Calculated properties

| crystal | space group | system | method | result | observed |
|---|---|---|---|---|---|
| cubic CdSe | Fm-3m | substitutional S on the Se site, site fraction 1/27 | DFT-r2SCAN | cell parameter a 5.678 angstrom; doped-site bond distance d_avg, averaged over the 6 nearest neighbours 2.778 angstrom; relative variation of the volume per atom -0.413 % | - |
| Nb3Ir | Pm-3n | Ta substituting for Nb, 1 in 24 | DFT-PBEsol | cell parameter a 5.112 angstrom; doped-site bond distance d_avg, averaged over the 14 nearest neighbours 2.969 angstrom; relative variation of the volume per atom 0.010 % | - |
| rhombohedral Sb₂Se₂Te | R-3m | - | r2SCAN+rVV10 | cell parameter a 4.116 angstrom; unit-cell edge length c 29.68 angstrom | a = 4.12, c = 29.5 Å (hexagonal, single crystal, approximate, end of single-phase solid solution range) |
| tetragonal Rb₂MnF₅ | P4/mmm | substitutional Mg on the Mn site, site fraction 1/4 | DFT-r2SCAN | cell parameter a 6.119 angstrom; unit-cell edge length c 4.027 angstrom; doped-site bond distance d_avg, averaged over the 6 nearest neighbours 2.013 angstrom; relative variation of the volume per atom 0.116 % | - |
| trigonal Sc₃RhIn₃Sn₂ | P31m | - | DFT-r2SCAN | cell parameter a 7.360 angstrom; unit-cell edge length c 4.203 angstrom | - |
| tetragonal HoAgTe₂ | P-42₁m | - | DFT-PBEsol | cell parameter a 6.964 angstrom; unit-cell edge length c 4.673 angstrom; theoretical density 7.737 g/cc; nearest-neighbor distance averaged over all atoms 2.879 angstrom; minimum interatomic distance 2.848 angstrom | HoAgTe2 (trigonal, CuScS2 type, P3m1): density = 7.8 g/cm³ (X-ray) |
| tetragonal Li₂HgSnTe₄ | I-42m | - | DFT-r2SCAN | cell parameter a 6.406 angstrom; unit-cell edge length c 12.85 angstrom | - |
| monoclinic Ge₇Si | P2₁/m | - | DFT-r2SCAN | cell parameter a 9.501 angstrom; b-axis length 3.977 angstrom; unit-cell edge length c 9.504 angstrom | - |
| orthorhombic GaTaO₄ | Cmmm | - | DFT-HSE06 | cell parameter a 6.464 angstrom; b-axis length 6.685 angstrom; unit-cell edge length c 3.023 angstrom | - |
| rhombohedral Mg₅ZnO₆ | R32 | substitutional Cd on the Zn site, site fraction 1/4 | DFT-r2SCAN | cell parameter a 6.057 angstrom; unit-cell edge length c 12.71 angstrom; doped-site bond distance d_avg, averaged over the 5 nearest neighbours 2.201 angstrom; relative variation of the volume per atom 1.581 % | - |
| monoclinic Ba₃Ag₂Zn₄ | C2/m | - | DFT-r2SCAN | cell parameter a 12.17 angstrom; b-axis length 4.680 angstrom; unit-cell edge length c 9.286 angstrom; theoretical density 5.722 g/cc; nearest-neighbor distance averaged over all atoms 2.946 angstrom; β (conventional cell) 102.5 deg | - |
| tetragonal Pt₆AgSn | P4/mmm | - | DFT-r2SCAN | cell parameter a 4.010 angstrom; unit-cell edge length c 7.939 angstrom | - |
| trigonal Sr₆RhPt | P-31c | - | DFT-r2SCAN | cell parameter a 7.365 angstrom; unit-cell edge length c 14.20 angstrom | - |
| tetragonal Pt₉Pd₂Sb | P4/mmm | - | DFT-r2SCAN | cell parameter a 3.999 angstrom; unit-cell edge length c 11.71 angstrom | - |
| monoclinic In₂Sb₄Se₄Te₅ | Cm | - | r2SCAN+D3(BJ) | cell parameter a 20.04 angstrom; b-axis length 4.155 angstrom; unit-cell edge length c 13.87 angstrom; theoretical density 6.175 g/cc; nearest-neighbor distance averaged over all atoms 2.870 angstrom; β (conventional cell) 128.9 deg | - |
| Zr2PtSi2Ge | - | (100) film, about 8 Å thick (on the ordered crystal's own axes) | DFT-PBEsol | cell parameter a 6.492 angstrom; b-axis length 7.530 angstrom; nearest-neighbor distance averaged over all atoms 2.537 angstrom; geometric thickness (center to center of the outermost atoms) 6.415 angstrom | - |
| tetragonal CrNi₅Cu₂ | I4/mmm | - | DFT-r2SCAN | cell parameter a 3.536 angstrom; unit-cell edge length c 14.00 angstrom | - |
| monoclinic HfTiGe₂O₈ | P2 | - | DFT-r2SCAN | cell parameter a 4.554 angstrom; b-axis length 5.452 angstrom; unit-cell edge length c 4.906 angstrom | - |
| orthorhombic NbRh | Pmma | substitutional Ni on the Rh site (site 2 of 2), site fraction 1/12 | DFT-r2SCAN | cell parameter a 13.64 angstrom; b-axis length 2.831 angstrom; unit-cell edge length c 4.823 angstrom; relative variation of the volume per atom -0.789 % | - |
| WO3 | Pbcn | - | DFT-r2SCAN | cell parameter a 7.577 angstrom; b-axis length 7.708 angstrom; unit-cell edge length c 7.458 angstrom | - |
| beta-Si₃N₄ | - | substitutional Be on the Si site, site fraction 1/18 | DFT-r2SCAN | cell parameter a 7.603 angstrom; unit-cell edge length c 2.900 angstrom; doped-site bond distance d_avg, averaged over the 4 nearest neighbours 1.738 angstrom; relative variation of the volume per atom -0.042 % | - |
| SrGeF | - | (11-20) film, approximately 8 Å thick, indexed in the unit cell of the ordered structure | DFT-PBEsol | cell parameter a 7.044 angstrom; b-axis length 8.907 angstrom; nearest-neighbor distance averaged over all atoms 2.445 angstrom; geometric thickness (center to center of the outermost atoms) 6.619 angstrom | - |
| monoclinic Sn₂OF₅ | C2/m | - | DFT-r2SCAN | cell parameter a 9.185 angstrom; b-axis length 6.685 angstrom; unit-cell edge length c 8.331 angstrom | a = 9.16, b = 6.643, c = 8.339 Å (293 K, diffraction structure refinement, on the paper's own axes) |
| tetragonal Mg₃Ge₂ | P4₃2₁2 | substitutional Si on the Ge site, site fraction 1/16 | DFT-PBEsol | cell parameter a 5.317 angstrom; unit-cell edge length c 13.83 angstrom; doped-site bond distance d_avg, averaged over the 10 nearest neighbours 2.894 angstrom; relative variation of the volume per atom -0.314 % | - |
| monoclinic CaZnSb₂ | C2/m | substitutional Ag on the Zn site, site fraction 1/8 | DFT-r2SCAN | cell parameter a 6.088 angstrom; b-axis length 6.090 angstrom; unit-cell edge length c 11.56 angstrom; doped-site bond distance d_avg, averaged over the 8 nearest neighbours 2.893 angstrom; relative variation of the volume per atom -0.063 % | - |
| chalcopyrite CdGeAs₂ | - | substitutional Ni on the Cd site, site fraction 1/8 | DFT-r2SCAN | cell parameter a 5.928 angstrom; unit-cell edge length c 11.24 angstrom; doped-site bond distance d_avg, averaged over the 4 nearest neighbours 2.369 angstrom; relative variation of the volume per atom -2.370 % | - |
| cubic Hf₃Zn₃N | Fd-3m | substitutional Ga on the Zn site (12-fold site), site fraction 1/12 | DFT-r2SCAN | cell parameter a 11.95 angstrom; doped-site bond distance d_avg, averaged over the 12 nearest neighbours 2.831 angstrom; relative variation of the volume per atom 0.232 % | - |
| monoclinic NaTlCdTe₂ | C2/m | - | DFT-r2SCAN | cell parameter a 18.20 angstrom; b-axis length 4.811 angstrom; unit-cell edge length c 8.866 angstrom | - |
| hexagonal Mg₂Sc₃Ni₃ | P6₃/mcm | substitutional Mn on the Ni site, site fraction 1/12 | DFT-r2SCAN | cell parameter a 7.726 angstrom; unit-cell edge length c 5.395 angstrom; doped-site bond distance d_avg, averaged over the 11 nearest neighbours 2.853 angstrom; relative variation of the volume per atom 1.329 % | - |
| In7GaSe4S4 | P3m1 | - | r2SCAN+D3(BJ) | cell parameter a 3.908 angstrom; unit-cell edge length c 33.12 angstrom | - |
| monoclinic FeBi₂HfO₆ | P2₁/c | - | DFT-r2SCAN | cell parameter a 5.557 angstrom; b-axis length 6.039 angstrom; unit-cell edge length c 9.483 angstrom | - |
| trigonal MgCd₅S₄Te₂ | P3m1 | substitutional Br on the Te site (next to 4 Cd), site fraction 1/8 | DFT-r2SCAN | cell parameter a 4.308 angstrom; unit-cell edge length c 21.07 angstrom; doped-site bond distance d_avg, averaged over the 4 nearest neighbours 2.920 angstrom; relative variation of the volume per atom 0.349 % | - |